DFT results

PtPdSe2S2 (space group P21/c), (010) surface, 5.6 Å film | LDA | ionization energy 5.37 eV
gamma-TaNO, (100) facet, slab thickness = 18.6 Å | HSE06@PBE | ionization energy 7.64 eV
Ga2Al2P3As (space group R3m), (11-20) facet, slab thickness = 5.9 Å | PBE | electron affinity 4.98 eV
GeSi8C3 (space group Cm), neutral Ge on the C site (site 1 of 3), supercell size: 36 atoms, reference: pure elements | PET-OMat-S (machine-learned potential) | formation energy 0.02 eV
LaIrSi3 (space group I4mm) | PBE | density of states within about 0.4 eV of the Fermi level 0.324 states/eV per atom
NbCo2SbS2 (space group Pmn21), neutral S vacancy (next to 3 Co and 1 Nb), supercell size: 24 atoms, reference: pure elements | PET-OMAD-S (machine-learned potential) | formation energy 2.88 eV
Sn2S3Se (space group Pmc21), nanosheet, 1-layer-thick film | LDA (remark: doubtful) | electron affinity 5.50 eV
NaNCO (space group R3m), (11-20) facet, slab thickness = 6.9 Å | SevenNet-0 (machine-learned potential) | surface energy 0.19 J/m2
Ti4CN (space group Cmmm) | r2SCAN | density of states within about 0.2 eV of the Fermi level 0.524 states/eV per atom
rhenium nitride tetrachloride (space group I4), neutral Cl vacancy, 24 atoms per supercell | HSE06 | calculated widest gap near the Fermi level 1.416 eV | calculated gap between filled and empty levels 0.173 eV | net spin moment of the cell 1 μB | largest spin moment on one atom 0.785 μB
W2S3Se (space group Pmc21), nanosheet, 1-layer-thick film | optB88-vdW | calculated smallest direct gap 1.852 eV
Ti (space group P6/mmm), (11-20) surface, 4.5 Å film | PW91 | density of states within about 0.2 eV of the Fermi level 2.239 states/eV per atom
AgPtAu (space group C2/c) | EAM (force field) | shear modulus (Hill average) 40.55 GPa | Young's modulus (Hill average) 113.1 GPa | highest zone-centre vibration of the computed cell 195.9 cm⁻¹ | energy of mixing from Ag2Au and Pt2Au in the C2/c structure 105.5 meV/atom | Poisson's ratio (Hill average) 0.394 | longitudinal speed of sound in a polycrystal 3.644 km/s
Pb2Si2Ge3C (space group Fmm2) | PBEsol | formation energy 0.43 eV/atom
chromium silicon telluride (space group R-3), Ga replacing Si, substitution level 1/6 | LDA (remark: doubtful: the moment doesn't fit the electron count, so bands are partly filled on this k-mesh) | net spin moment of the cell 18.12 μB | largest spin moment on one atom 3.469 μB
L12 Cu3Au, neutral Au on the Cu site, 32-atom host supercell, Au-rich regime | PBEsol (remark: doubtful) | formation energy 0.12 eV
rhombohedral bismuth iodide (space group R-3) | HSE06@PBE | calculated smallest direct gap 3.064 eV; vs lab value: smallest direct gap 1.96 eV (single crystal, spectroscopic ellipsometry)
Ga2Al3Sb5 (space group Cm) | PBE | lattice constant a 14.60 Å | lattice constant b 4.408 Å | lattice constant c 10.78 Å | density 4.565 g/cm³ | mean distance to the nearest neighbour 2.694 Å | β of the conventional cell 119.6 °
PtAuSn8 (space group C222), (010) facet, slab thickness = 17.6 Å | PBE | mean distance to the nearest neighbour 2.822 Å | distance between the film's outermost nuclei 14.54 Å | shortest distance between two atoms 2.767 Å
NaGaSe2 (space group I4/mcm), (101) facet, slab thickness = 4.9 Å | optB88-vdW | calculated smallest direct gap 2.134 eV
WMoGe2Si2 (space group Cm) | PBE | bulk modulus 187 GPa
Pt2GeSi (space group Pmma), neutral Pt vacancy (next to 2 Ge and 4 Si), 32 atoms per supercell | PBEsol | mean outward shift of the defect site's first shell of neighbours -0.035 Å | largest shift of a host atom 0.166 Å
MnP-type palladium monosilicide (space group Pnma), (001) facet, slab thickness = 12.3 Å | PBE | density of states within about 0.2 eV of the Fermi level 0.426 states/eV per atom
MgMnGe (space group P4/nmm), (001) surface, 19.3 Å film | SevenNet-0 (machine-learned potential) | surface energy 0.30 J/m2
NaLiC2 (space group Imm2) | r2SCAN | highest zone-centre vibration of the computed cell 1921 cm⁻¹ | energy of mixing from LiC and NaC in the Immm structure 60.60 meV/atom
Cd5SSe2Te2 (space group R3m), (11-20) facet, slab thickness = 4.5 Å | PBE | ionization energy 5.65 eV
Sc4AlGaN6 (space group Cmmm) | WC (remark: doubtful: it includes the strain energy of another functional's geometry) | energy of mixing from Sc2GaN3 and Sc2AlN3 in the I4/mmm structure 1.790 meV/atom
Nb2O5 (space group Pmmn), (100) surface, 9.5 Å film | PET-OMat-S (machine-learned potential) | surface energy 0.69 J/m2
CdZnO2 (space group R3m), neutral Zn self-interstitial, 28 atoms per supercell | PBEsol | calculated gap between filled and empty levels 0.000 eV
Ga3AsSb2 (space group Imm2), (010) facet, slab thickness = 19.3 Å | LDA | electron affinity 4.68 eV
2H-niobium disulphide (space group P63/mmc), nanosheet, 2-layer | PBE+D3(BJ) | work function 6.07 eV
NaCl-type silver(I) chloride | PBEsol | calculated widest gap near the Fermi level 0.725 eV | calculated gap between filled and empty levels 0.725 eV; vs lab value: band gap 3.3 eV (rock-salt, indirect)